As measured, MgSiN2 (Pna21) has a smallest direct gap of 6.35 eV (film, optical transmittance). We ran HSE06@PBE on the (010) surface plane of orthorhombic magnesium silicon nitride (16.2 Å film) and found that its computed lowest direct band-gap energy E_dir is 4.598 eV.
When the (001) surface plane of HfSnO₄ (#13) (5.3 Å film) is calculated with PBE+rVV10L, the computed lowest direct band-gap energy E_dir is 1.979 eV.